RbLu2F7 (space group Pmmn, No. 59) / DFT-HSE06 / computed E_gap: 9.2 eV
K2MnCl6 (space group Fm-3m), double counting: following, kelvin: 600 / PBEsol+DMFT at 600 K, paramagnetic / PM-phase electronic gap within DMFT: 1.8 eV / largest long-lived local moment along one axis in paramagnetic DMFT: 3.2 Bohr magnetons
PbNi(SeO3)2 (space group Cmc21, No. 36) / r²SCAN+U / maximum local magnetic moment: 1.71 Bohr magnetons / saturation magnetization: 0.00 T / energy gain of the FM state over the most stable alternative spin configuration: -2 meV per magnetic atom
C49 TiSi2 / DFT-PBE / bulk elastic modulus: 130 GPa [lab value: TiSi2 (Fddd): bulk modulus = 148.9 GPa (single crystal, Hill average of Nakamura's measured elastic constants)]
Ba5Co5O14 (space group P-3m1, No. 164) / r²SCAN+U (remark: the magnetic order is undecided) / magnetization M: 0.5 μB per atom
Pd2B (space group Pnma, No. 62) / DFT-r2SCAN / computed E_gap: 0.0 eV
B1 LaAs / DFT-PBE / volumetric mass density: 5.98 g/cc / decomposition energy ΔE_d (compound minus competing phases): -318 meV atom⁻¹ / cohesive energy (E_coh): 5.17 eV atom⁻¹ / D(E_F): 0.06 per eV per atom [lab value: cohesive energy = 1039 kJ/mol (heats of formation)]
Ti2Al5Si (space group I-4m2, No. 119) / DFT-r2SCAN / formation energy per atom: -0.4 eV atom⁻¹
WOCl3 (space group C2, No. 5) / r²SCAN+U+rVV10 / maximum local magnetic moment: 0.39 Bohr magnetons
LaPt4B (space group P6/mmm, No. 191) / DFT-r2SCAN / mean atomic volume: 17 Å³ per atom
Ca2CdS3 (space group P-3m1, No. 164) / r²SCAN+rVV10 / mean atomic volume: 22 Å³ per atom
CsCoCl4 (space group C2/c) / r²SCAN+U / formation energy per atom: -1.2 eV atom⁻¹
MgGeF6 (space group Fm-3m) / DFT-r2SCAN / formation energy per atom: -3.1 eV atom⁻¹
Gd2ThO2S3 (space group I4mm, No. 107) / DFT-r2SCAN / maximum local magnetic moment: 6.95 Bohr magnetons / saturation magnetization: 0.00 T / energy gain of the FM state over the most stable alternative spin configuration: -2 meV per magnetic atom
Sc3RhPt2Sn3 (space group P-62m) / DFT-PBE / volumetric mass density: 9.35 g/cc / decomposition energy ΔE_d (compound minus competing phases): -41 meV atom⁻¹ / cohesive energy (E_coh): 5.28 eV atom⁻¹ / D(E_F): 0.30 per eV per atom
MgPtSi (space group P21/c, No. 14) / DFT-r2SCAN / formation energy per atom: -0.7 eV atom⁻¹
Li11N4 (space group Pm, No. 6) / DFT-r2SCAN / mean atomic volume: 9 Å³ per atom
Y2VO4(AsO4) (space group I-4m2, No. 119) / DFT-r2SCAN / formation energy per atom: -3.0 eV atom⁻¹
Pb(OH)2 (space group Fdd2) / DFT-r2SCAN / volumetric mass density: 6.11 g/cc / decomposition energy ΔE_d (compound minus competing phases): 39 meV atom⁻¹ / cohesive energy (E_coh): 3.73 eV atom⁻¹ [lab value: Pb(OH)2 (phase not stated): density = 5.69 g/cm³]
K2LiGaF6 (space group Fm-3m, No. 225) / DFT-HSE06 / mean atomic volume: 13 Å³ per atom
PbS2O7 (space group C2/c, No. 15) / r²SCANh / computed smallest direct gap: 6.24 eV / bandgap calculated with spin–orbit coupling (SOC): 5.50 eV / volumetric mass density: 3.46 g/cc
Li2S2 (space group Pnnm, No. 58) / DFT-r2SCAN / mean atomic volume: 19 Å³ per atom
BaCdS2 (space group I-42d, No. 122) / HSEsol / computed smallest direct gap: 2.67 eV / volumetric mass density: 4.80 g/cc / decomposition energy ΔE_d (compound minus competing phases): 122 meV atom⁻¹
CsRb2K2Br5 (space group C2/m) / DFT-r2SCAN / magnetization M: 0.0 μB per atom
K2NaMnH5 (space group I4/mcm, No. 140) / DFT-r2SCAN / magnetization M: 0.0 μB per atom
ordered InTe0.5S0.5 (space group R3m, No. 160) / r²SCAN+rVV10 / formation energy per atom: -0.5 eV atom⁻¹
Ba3ThSe7 (space group Imm2) / r²SCAN+rVV10 / bulk elastic modulus: 44 GPa
bromellite (BeO) / DFT-PBEsol / αK_T (PBEsol, 300 K): 3.04 MPa/K
Hf3Zr3N (space group P31m) / DFT-r2SCAN / mean atomic volume: 20 Å³ per atom
LiFe3O6 (space group R3, No. 146) / PBE+U / maximum local magnetic moment: 3.76 Bohr magnetons / saturation magnetization: 0.35 T / energy gain of the FM state over the most stable alternative spin configuration: -207 meV per magnetic atom
NaRh2B2 (space group C2/m), no spin / DFT-r2SCAN / formation energy per atom: -0.3 eV atom⁻¹
NaBiTi2O6 (space group Fm-3m, No. 225) / DFT-r2SCAN / magnetization M: 0.0 μB per atom